According to rVV10, a sheet of CaMgP2Se6 (R3) (3 layers) has a cleavage energy of 0.33 J/m².

According to MACE-MPA-0 (machine-learned potential), tetragonal YCo2BGe (I4mm, #107) has a bulk modulus of 118 GPa.

At the DFT (PBEsol) level, the (0 0 1) surface plane of tetragonal RaCrS2 (P4/nmm, #129) (slab thickness = 9.1 Å) shows a surface energy of 0.32 J/m².

At the DFT (PBEsol) level, a Hg dopant on an Al site (site 1 of 2) in rhombohedral InGaAl2S6 (R3, #146) (1 of 6 replaced) (remark: doubtful: the moment doesn't fit the electron count, so bands are partly filled on this k-mesh) shows a net spin moment of the cell of 0.750 μB and a largest spin moment on one atom of 0.057 μB.

According to r2SCAN meta-GGA, cubic Cs2SiH6 (Fm-3m, #225) has an electron effective mass of 0.44 electron masses.

At the PET-OMat-S (machine-learned potential) level, monoclinic Ge5Si2C9 (Pm, #6) shows a formation energy of 0.73 eV per atom.

According to r2SCAN+SOC, a neutral Hf-on-Zr antisite in HfZr2TiSi8 (Amm2) (36-atom cell) has a density of states within about 0.4 eV of the Fermi level of 0.255 states/eV per atom.

At the HSEsol level, trigonal Zr2NbCN2 (P-3m1, #164) shows a density of states within about 0.4 eV of the Fermi level of 0.251 states/eV per atom.

According to r2SCAN+D3(BJ)+SOC, a Te dopant on a Se site (site 1 of 3) in monoclinic TaSn3S4Se4 (Pm, #6) (1 of 8 replaced) (remark: doubtful: it includes the strain energy of another functional's geometry) has a substitution energy of 0.52 eV.

At the DFT (PBEsol) level, the (100) surface of Ti2Ni2Sn (P42/mnm) (10.1 Å film) shows a work function of 3.89 eV.

According to r2SCAN+rVV10, monoclinic Cu2NiGeO5 (C2/m, #12) has a magnetic moment of 0.44 μB per atom.

At the vdW-DF3-opt1 level, Ti2Co2Cu (P4/mbm) shows a density of states within about 0.2 eV of the Fermi level of 0.842 states/eV per atom.

At the r2SCAN50 level, trigonal InCdGaF6 (P312, #149) shows a theoretical widest gap near the Fermi level of 6.329 eV and a theoretical gap between filled and empty levels of 6.329 eV.

At the DFT (PBEsol) level, Co substituting for Cu (site 1 of 2) in Ba2YCu4O8 (Cmmm) (25% Co) (remark: doubtful) shows a net spin moment of the cell of 1.998 μB and a largest spin moment on one atom of 1.527 μB.

According to HISS, a two-dimensional (2D) nanosheet of ilmenite-type SnTiO3 (N = 2 layers) has a theoretical band gap of 2.49 eV. Measurements on bulk SnTiO3 (R-3) find a band gap of 1.82 eV (powder, diffuse reflectance).

According to DFT (PBEsol), cubic ZrCoNiSn (F-43m, #216) has a density of states within about 0.2 eV of the Fermi level of 0.960 states/eV per atom, a mean Fermi velocity of 2.348 10⁵ m/s, a shear modulus (Hill average) of 50.48 GPa, a Young's modulus (Hill average) of 138.0 GPa, an elastic constant C11 of 218.3 GPa and an elastic constant C12 of 149.5 GPa.

According to SevenNet-0 (machine-learned potential), the (0 0 1) surface plane of tetragonal PdTeI (P42/mmc, #131) (slab thickness = 8.4 Å) has a surface energy of 0.04 J/m².

At the MS1 level, the (0 1 0) surface plane of monoclinic AgInSTe (Cc, #9) (slab thickness = 8.6 Å) shows an electron affinity of 4.17 eV.

According to optPBE-vdW, a F dopant on a N site in hexagonal MoN (P63/mmc, #194) (1 of 16 replaced) has a density of states within about 0.4 eV of the Fermi level of 0.489 states/eV per atom.

According to r2SCAN-L, a Nb dopant on a Ta site in tetragonal HfTaN (P4/nmm, #129) (1 of 8 replaced) has a density of states within about 0.4 eV of the Fermi level of 0.445 states/eV per atom.

According to HSE06 hybrid DFT, a neutral vacant Au site (14-fold site) in rhombohedral MgYAu4Al2 (R-3m, #166) (32-atom supercell, elemental reference states) (remark: doubtful: it includes the strain energy of another functional's geometry) has a formation energy of 0.91 eV.

According to vdW-DF2, tetragonal VPt8 (I4/mmm, #139) has a density of states within about 0.4 eV of the Fermi level of 1.067 states/eV per atom.

According to r2SCAN meta-GGA, monoclinic ZrCrTa2C4 (C2/m, #12) has a volume of 11.2 Å³ per atom.

At the MACE-MPA-0 (machine-learned potential) level, Ga2AlN2As (Imm2) (remark: doubtful: it relaxed to a cell whose proportions differ from the given one's by over 8%) shows a shear modulus (Hill average) of 43.50 GPa, a Young's modulus (Hill average) of 113.7 GPa, a Poisson's ratio (Hill average) of 0.306, a Vickers hardness (empirical estimate) of 6.569 GPa, a longitudinal speed of sound in a polycrystal of 5.543 km/s and a transverse speed of sound in a polycrystal of 2.928 km/s.

According to SevenNet-0 (machine-learned potential), the (110) surface of Y2NiZn (P4/mmm) (9.7 Å film) has a surface energy of 0.80 J/m².

At the DFT (PBEsol) level, a neutral vacant Pt site (site 2 of 4) in tetragonal Ca2ScPt7P3 (I-4m2, #119) (26 atoms/cell) shows a density of states within about 0.4 eV of the Fermi level of 0.349 states/eV per atom.

According to DFT-LDA, a Cu dopant on a Cd site (site 2 of 3) in triclinic Cd2HgS3 (P1, #1) (1 of 12 replaced) (remark: doubtful) has a net spin moment of the cell of 0.407 μB and a largest spin moment on one atom of 0.126 μB.

At the HISS level, the (100) surface of InAlSe2 (P-1) (14.8 Å film) shows a theoretical smallest direct gap of 1.909 eV.

At the HSE06 hybrid DFT level, a neutral vacant Ni site in tetragonal Nb6NiCu (I4/mmm, #139) (32-atom supercell, elemental reference states) (remark: doubtful: it includes the strain energy of another functional's geometry) shows a formation energy of 2.19 eV.

At the r2SCAN+rVV10 level, the (1 1 0) surface plane of monoclinic Pb6S5Te (P2/m, #10) (slab thickness = 11.0 Å) shows a surface energy of 0.51 J/m².

At the HSE06 hybrid DFT level, the (11-20) surface of CsScCdBr6 (P312) (7.0 Å film) (remark: doubtful: it includes the strain energy of another functional's geometry) shows a surface energy of 0.09 J/m².

At the HSE06 hybrid DFT level, hexagonal Yb3AuIn3Ge2 (P-62m, #189) shows a density of states within about 0.2 eV of the Fermi level of 0.171 states/eV per atom.